Computed values

1. CaGeO$_{5}$Ti (C2/c): HSE06 volume 12.1 Å³ per atom
2. K2MnV2O7 (P-421m), neutral V vacancy: r2SCAN+U change of the net moment by a vacancy 1 μB
3. F$_{5}$Sr$_{2}$(112) slab (C2/m): r2SCAN surface energy 0.41 J/m²
4. AlMo$_{3}$Nb$_{3}$Sn(10-11) slab (R3): r2SCAN surface energy 2.38 J/m²
5. MgSeO4 (Cmcm): r2SCAN+rVV10 bulk modulus 72 GPa
6. Ta4NbGe3 (I4/mcm): r2SCAN bulk modulus 211 GPa
7. Cu$_{3}$NiO$_{6}$(11-1) slab (P2/m): r2SCAN adsorption energy of OH by r2SCAN 1.13 eV, adsorption energy of OOH by r2SCAN 4.27 eV, adsorption energy of OH less that of OOH by r2SCAN -3.134 eV
8. Mo$_{4}$NNi$_{2}$(100) slab (Fd-3m), spin-restricted: r2SCAN surface energy 2.89 J/m²
9. Ca$_{4}$IrO$_{6}$ (R-3c): HSE06 (remark: the magnetic order is undecided) net magnetic moment 0.09 μB per atom
10. UH3CPO5 (P-1, triclinic): HSE06 calculated least direct gap 4.67 eV
11. Cd$_{2}$Mg$_{2}$SeTe$_{3}$ (P-4m2): an optimally tuned hybrid with spin-orbit coupling calculated band gap 2.49 eV
12. Fe3Co4 (I4/mmm), (110) surface: r2SCAN adsorption energy of F by r2SCAN -1.233 eV
13. CoGe$_{2}$ (Cmce), dilute Ba dopant: r2SCAN heat of solution of Ba 1.84 eV, heat of solution of Ba at saturation 3.73 eV, change of volume by one atom of Ba 22.4 Å³
14. SSe$_{2}$Zn$_{3}$ (Cc): an optimally tuned hybrid (PBE-based) tuned share of exact exchange at short range 35.1 %, spread of the Wannier function that it's tuned on 2.91 Å²
15. AsSc$_{3}$Te$_{2}$ (C2/m): r2SCAN bulk modulus 72 GPa
16. CdCu$_{2}$GeSe$_{2}$Te$_{2}$ (Fmm2): r2SCAN+rVV10 net magnetic moment 0.00 μB per atom
17. Co3InSnS2 (R-3m): r2SCAN+rVV10 net magnetic moment 0.00 μB per atom
18. Cd$_{3}$GeK$_{2}$P$_{4}$ (P-3m1): TASK calculated excess of the least direct gap over the band gap in TASK 0.00 eV
19. Laves phase Ni$_{3}$SiTi$_{2}$(0001) slab: r2SCAN adsorption energy of H by r2SCAN -0.60 eV, adsorption energy of OH by r2SCAN -1.32 eV, adsorption energy of H less that of OH by r2SCAN 0.72 eV
20. CsCl-type AlOs(111) slab: r2SCAN surface energy 2.69 J/m²
21. L10 PdZn (P4/mmm): r2SCAN formation energy -0.60 eV per atom
22. GaLaOS$_{2}$(111) slab (Pbcm): r2SCAN surface energy 0.63 J/m²
23. La7YNb24O72 (P1): HSE06 calculated band gap 3.42 eV
24. MnP-type PW(101) slab: RPBE (remark: on (101), next to W) energy of CO2's fragments side by side in RPBE -1.33 eV
25. O$_{9}$Ti$_{4}$Tl$_{2}$ (C2/m): r2SCAN+rVV10 depth of the self-trapped hole's level 1.68 eV, hole self-trapping energy 0.566 eV
26. RhSnTh (P-62m): r2SCAN volume 22.6 Å³ per atom
27. Fe$_{4}$Ge$_{8}$HoO$_{28}$Y$_{3}$ (P1): r2SCAN+U shear modulus 38 GPa, Young's modulus 103 GPa
28. ScZr2Sb (P42/mmc), (102) surface: r2SCAN+rVV10 surface energy 1.48 J/m²
29. Al$_{5}$Co (I4/mcm): r2SCAN volume 15.3 Å³ per atom
30. Lu$_{2}$O$_{7}$Zr$_{2}$ (C2/m): HSE06 calculated least direct gap 5.94 eV
31. beta-Ta (P42/mnm): PBEsol calculated band gap 0.00 eV [experimental value: Ta (Im-3m): band gap = 0 eV (a metal, no gap)]
32. N$_{6}$Nb$_{5}$(10-12) slab (P6$_{3}$/mcm): r2SCAN work function 3.35 eV